crystal; space group; system; functional; remark; calculated band gap [eV]; experiment
ScZr2C3 (scandium zirconium carbide); #139; (001) slab, 13.8 Å film; GGA-PBE; -; 0.00; -
rubidium chloride (RbCl); #221; -; PBEsol+D3; -; 5.15; RbCl (Fm-3m): band gap 8.29 eV
WZrS3Te; -; two-dimensional crystal; GGA-PBEsol; -; 0.00; -
(11-20) Be2YN2Br surface; #187; 9.4 Å film; GGA-PBE; doubtful: the cells may differ in a second way, such as a distortion that only some of them made, so their differences needn't come from the stated change; 1.09; -
gallium nitride (GaN); -; (10-10) slab, 13.8 Å film; HSE06@PBE; -; 2.88; bulk GaN (P63mc): band gap 3.4 eV (bulk)
Cs4IrCuC4; P-3m1; -; r²SCAN; -; 0.97; -
WSSe; #164; two-dimensional crystal, 1 layer; HSE; doubtful: the step to a band edge, which was taken from another method's bands, may not hold here; 2.41; WSSe (P3m1): optical gap 1.84 eV (film, 1 layer, photoluminescence band centre)
(0001) beta-silicon nitride surface; #176; 5.8 Å film; PBE+D3(BJ); -; 2.47; bulk Si3N4 (amorphous): band gap 5.0 eV (approximate value)
Cd2SSe; #129; -; r²SCAN; -; 0.20; -
(010) monoclinic hafnia surface; -; 7.8 Å film; HSE; -; 3.00; bulk HfO2 (monoclinic, P21/c): band gap 6.0 eV (approximate)
Al2Ga2MgZnO8; Imm2; -; HSE06@PBE; -; 5.44; -
(11-20) In2CTe surface; #160; 5.9 Å film; DFT-LDA; -; 0.27; -